zinc-blende BN, under biaxial strain of +2% in the (001) plane, other dimensions fixed / PBE0 / computed smallest direct gap 10.80 eV [measured: BN (hexagonal layered, P63/mmc): smallest direct gap 6.36 eV (film, 300 K, photocurrent excitation spectroscopy)]
tetragonal AgInCr₂O₈ in #82, under biaxial strain of +1.6% in the (001) plane, other dimensions fixed / PBE (remark: doubtful) / computed smallest direct gap 0.611 eV
tetragonal CaPb₂Zr₃O₉ in #99 / PBEsol / computed smallest direct gap 3.079 eV
GeBiSbSe₄, ultrathin sheet / HSE06@PBE / computed smallest direct gap 1.389 eV
In3AlN4 in Pm, +2% uniaxial strain along [100] / PBE0@PBE / computed smallest direct gap 1.853 eV
monoclinic ordered Mg₀.₂₅Zn₀.₇₅O in #8 / revPBE / computed smallest direct gap 1.375 eV [measured: Mg0.25Zn0.75O (alloy, P63mc): band gap 3.83 eV (film, optical absorption)]
tetragonal WS₃ in #130 / PBE0@PBE / computed smallest direct gap 2.034 eV
orthorhombic Hf₂ZrTiO₈ in #25 / LDA / computed smallest direct gap 2.239 eV
tetragonal Ga₃Al₂As₃Sb₂ in #119, 6 GPa / PBE / computed smallest direct gap 0.468 eV
trigonal PbAs₂O₆ in #162, same cell size and shape as HgAs₂O₆ / r2SCAN / computed smallest direct gap 2.689 eV
GeSiC2 in P3m1, on the lattice of SnSiC2 / GW (G0W0 from PBEsol) / computed smallest direct gap 3.593 eV
GaB2N2Sb in Cm / PW91 / computed smallest direct gap 0.442 eV
Bi2SSeTe, sheet, -1.5% biaxial strain in its plane / PBE / computed smallest direct gap 1.383 eV
SrHF in F-43m, -0.75% biaxial strain in the (001) plane / PBEsol / computed smallest direct gap 4.521 eV
tetragonal HgGaAlTe₄ in #82 / PBEsol / computed smallest direct gap 1.097 eV
monoclinic YSc₄InN₆ in #12 / rSCAN / computed smallest direct gap 1.847 eV
MgPbO₂, ultrathin sheet, biaxial in-plane strain ε = +3% / PBE0@PBE / computed smallest direct gap 5.065 eV
ZrSSe in P3m1, +1.2% uniaxial strain along [11-20] / GW (G0W0 from PBE) / computed smallest direct gap 1.885 eV
monoclinic ordered Ge₀.₂₅Si₀.₇₅O₂ in #5, -0.8% equibiaxial strain in (001) / HSE06 / computed smallest direct gap 6.955 eV
InGaSSe in P-6m2, +2% biaxial strain in the (0001) plane / HSE06@PBE / computed smallest direct gap 0.876 eV
α-cristobalite-like CO₂ in #92 / PBE+D3(BJ) / computed smallest direct gap 6.701 eV
trigonal Y₃AlN₄ in #156 / HSE06@PBE / computed smallest direct gap 3.126 eV
GaN in P63/mmc / PBE / computed smallest direct gap 1.740 eV [measured: GaN (hexagonal, P63mc): band gap 3.44 eV (298 K)]
orthorhombic ordered Si₀.₅Ge₀.₅ in #44 / r2SCAN+rVV10 / computed smallest direct gap 0.499 eV